{"formula": "Nb2Sr4Rb3Cs3O12", "sg": "C2/m", "xc": "an estimate of Ce³⁺'s light (PBEsol ΔSCF and a learned potential's force constants, scaled to measurement)", "predicted energy of the 5d–4f luminescence of Ce³⁺ [eV]": 1.85}
{"formula": "Lu2Ca2LiNaSi2O8F4", "sg": "P21", "xc": "an estimate of Ce³⁺'s light (PBEsol ΔSCF and a learned potential's force constants, scaled to measurement)", "predicted energy of the 5d–4f luminescence of Ce³⁺ [eV]": 3.51}
{"formula": "AlSr3HO4", "sg": "I4/mcm", "xc": "an estimate of Ce³⁺'s light (PBEsol ΔSCF and a learned potential's force constants, scaled to measurement)", "predicted energy of the 5d–4f luminescence of Ce³⁺ [eV]": 2.90}
{"formula": "β-YDS", "xc": "an estimate of Ce³⁺'s light (r²SCAN+U ΔSCF and a learned potential's force constants, scaled to measurement)", "predicted energy of the 5d–4f luminescence of Ce³⁺ [eV]": 3.32}
{"formula": "Lu2Sr3Si3O12", "sg": "Ia-3d", "case": "site: Sr", "xc": "an estimate of Ce³⁺'s light (r²SCAN+U ΔSCF and a learned potential's force constants, scaled to measurement)", "predicted energy of the 5d–4f luminescence of Ce³⁺ [eV]": 2.26}
{"formula": "HfMgSr3Si3O12", "sg": "Ia-3", "xc": "an estimate of Ce³⁺'s light (PBEsol ΔSCF and a learned potential's force constants, scaled to measurement)", "predicted energy of the 5d–4f luminescence of Ce³⁺ [eV]": 2.35}
{"formula": "Al5Lu2GdO12", "sg": "I-42d", "xc": "an estimate of Ce³⁺'s light (PBEsol ΔSCF and a learned potential's force constants, scaled to measurement)", "predicted energy of the 5d–4f luminescence of Ce³⁺ [eV]": 2.58}
{"formula": "YLaB2O6", "sg": "P-1", "xc": "an estimate of Ce³⁺'s light (PBEsol ΔSCF and a learned potential's force constants, scaled to measurement)", "predicted energy of the 5d–4f luminescence of Ce³⁺ [eV]": 3.31}
{"formula": "ScGdRb2O4", "sg": "Pbcn", "xc": "an estimate of Ce³⁺'s light (r²SCAN+U ΔSCF and a learned potential's force constants, scaled to measurement)", "predicted energy of the 5d–4f luminescence of Ce³⁺ [eV]": 1.82}
{"formula": "calcium thiosilicate (Ca2SiS4)", "sg": "Pnma", "case": "site: Ca1", "xc": "an estimate of Ce³⁺'s light (r²SCAN+U ΔSCF and a learned potential's force constants, scaled to measurement)", "predicted energy of the 5d–4f luminescence of Ce³⁺ [eV]": 2.33}
{"formula": "CaLuYO4", "sg": "Pnma", "xc": "an estimate of Ce³⁺'s light (PBEsol ΔSCF and a learned potential's force constants, scaled to measurement)", "predicted energy of the 5d–4f luminescence of Ce³⁺ [eV]": 2.10}
{"formula": "La5CaSi12ON21", "sg": "P1", "xc": "an estimate of Ce³⁺'s light (r²SCAN+U ΔSCF and a learned potential's force constants, scaled to measurement)", "predicted energy of the 5d–4f luminescence of Ce³⁺ [eV]": 2.34}
{"formula": "AlMg2CaSrLiN4", "sg": "P21/m", "xc": "an estimate of Ce³⁺'s light (r²SCAN+U ΔSCF and a learned potential's force constants, scaled to measurement)", "predicted energy of the 5d–4f luminescence of Ce³⁺ [eV]": 1.59}
{"formula": "Sc3Lu3Gd10O24", "sg": "R3", "xc": "an estimate of Ce³⁺'s light (r²SCAN+U ΔSCF and a learned potential's force constants, scaled to measurement)", "predicted energy of the 5d–4f luminescence of Ce³⁺ [eV]": 1.72}
{"formula": "LaLuB2O6", "sg": "Pmc21", "xc": "an estimate of Ce³⁺'s light (r²SCAN+U ΔSCF and a learned potential's force constants, scaled to measurement)", "predicted energy of the 5d–4f luminescence of Ce³⁺ [eV]": 3.51}
{"formula": "Y2Cs3I9", "sg": "P-3m1", "xc": "an estimate of Ce³⁺'s light (PBEsol ΔSCF and a learned potential's force constants, scaled to measurement)", "predicted energy of the 5d–4f luminescence of Ce³⁺ [eV]": 3.18}